Simulation summary

crystal; space group; case; theory; result; experiment
TiMoInC; P63mc; -; DFT (PBEsol); K_0 167 GPa; -
YLiTe2; I41/amd, tetragonal; -; DFT (PBEsol); K_0 41 GPa; -
Au3InSnBi; R3; +1.8% shear strain between [11-20] and [1-100]; TM; D(E) averaged from about 0.2 eV below to about 0.2 eV above E_F 0.425 states/eV per atom; -
Al6P3As2Sb; P3m1, trigonal; -; PET-MAD-S 1.6 (machine-learned potential); K_0 71 GPa; -
Cd5S4Te; P3m1, trigonal; -; MACE-MPA-0 (machine-learned potential); K_0 44 GPa; -
Cu3AlNi2O6; C2/m; -; HSE03; total magnetic moment per atom 0.2 μB/atom; -
CsPSO2; Immm, orthorhombic; -; MACE-MPA-0+D3(BJ) (machine-learned potential); cell volume per atom 24 Å^3/atom; CsPSO2 (P21/c): volume = 23.69 Å³/atom (diffraction)
SnB2TiO6; R-3; -1.6% biaxial strain in the (11-20) plane; DFT (r2SCAN); "length of lattice vector c 15.81 Å; crystallographic density D_x 4.336 g/cm³; average nearest-neighbor distance 1.539 Å; shortest center-to-vertex distance in the B coordination polyhedron 1.369 Å; maximum first-shell bond length around boron 1.373 Å; perpendicular strain ε_⊥ along the (11-20) normal 1.008 %"; -